Simulation summary

| Compound | Symmetry | Functional | Remark | Atomic volume [Å³ per atom] | observed |
|---|---|---|---|---|---|
| orthorhombic PtSi | Pnma | GGA-PBE | - | 15.4 | volume 14.95 Å³/atom (diffraction) |
| GaAgSeTe | Cc | GGA-PBEsol | - | 27.0 | - |
| CsLaSi4 | C2221 | DFT-LDA | - | 23.5 | - |
| Sc2AlGa3As6 | P31m | r2SCAN meta-GGA | - | 24.8 | - |
| TaHf2Ge4Si2 | C222 | rev-vdW-DF2 | - | 16.9 | - |
| GePbCSn | R3m | PET-OMAD-S (machine-learned potential) | - | 23.3 | - |
| PtSnZr2S8 | C2/m | r2SCAN+D3(BJ) | - | 21.9 | - |
| cesium magnesium chloride | P6_3/mmc | DFT-LDA | - | 25.6 | - |
| SnTiSr2O6 | I4/m | GGA-PBE | - | 12.9 | - |
| In2SbAs | P-4m2 | GGA-PBE | - | 33.0 | - |
| PtAgMg | Imma | DFT-LDA | - | 17.3 | - |
| rock-salt sodium bromide | - | PET-MAD-S 1.6 (machine-learned potential) | - | 26.3 | volume 26.64 Å³/atom (diffraction) |
| TiZrSrBaO6 | F-43m | SevenNet-l3i5 (machine-learned potential) | - | 13.8 | - |
| pyrochlore Ta2Sn2O7 | - | GGA-PBEsol | - | 13.6 | volume 13.04 Å³/atom (diffraction) |
| Al4As3P | P-43m | PET-OMAD-S+D3(BJ) (machine-learned potential) | - | 21.6 | - |
| Mg2PbBr6 | Cm | PET-OMat-S+D3(BJ) (machine-learned potential) | - | 28.9 | - |
| rock-salt indium nitride | - | GGA-PBE | - | 13.3 | InN (P63mc): volume 15.39 Å³/atom (diffraction) |
| CsCl-type cesium iodide | Pm-3m | PET-OMAD-S (machine-learned potential) | - | 45.6 | volume 47.62 Å³/atom (diffraction) |
| SnIn | P6_3/mmc | MACE-MPA-0 (machine-learned potential) | - | 29.7 | - |
| SnSSe | Cm | PBE+D3(BJ) | - | 24.0 | - |
| B1 zirconium nitride | - | GGA-PBE | - | 12.0 | volume 11.99 Å³/atom (diffraction) |
| Lu2SO2 | Ima2 | r2SCAN meta-GGA | - | 16.3 | - |
| In2SbP | P-4m2 | GGA-PBEsol | - | 29.6 | - |
| L10 CuAu | - | EAM (force field) | doubtful: it relaxed to a cell whose proportions differ from the given one's by over 8% | 14.1 | volume 14.39 Å³/atom (diffraction) |